| crystal | space group | case | experiment | method | remark | calculated Eg^dir [eV] |
|---|---|---|---|---|---|---|
| AgTlTe | Cmcm | - | - | B1WC | - | 1.077 |
| TiAuGa | F4̄3m | - | - | DFT-PBEsol | - | 0.926 |
| AlB₂N₃ | P4̄m2 | under an applied pressure of 4.5 GPa | - | hybrid DFT (HSE06) | - | 4.717 |
| C₂HgN₂S₂ | C2/m | under an applied pressure of 1.5 GPa | - | DD-RSH-CAM | - | 4.595 |
| InAlP₂ | P4̄m2 | biaxially strained by -1.5% in the (100) plane | In0.5Al0.5P (zincblende random alloy, F-43m): smallest direct gap = 2.6 eV (film, low-temperature optical absorption) | r2SCANh | - | 2.062 |
| chalcopyrite CuBSe₂ | - | - | - | DFT (r2SCAN) | - | 1.702 |
| RaSr₂Se₃ | P3̄m1 | - | - | DFT-PBEsol | - | 2.342 |
| stannite-type Ag₂ZnSnS₄ | - | biaxially strained by +0.5% in the (110) plane | - | DFT-PBEsol | doubtful: the gap is so narrow that the bands may be crossed or inverted | 0.111 |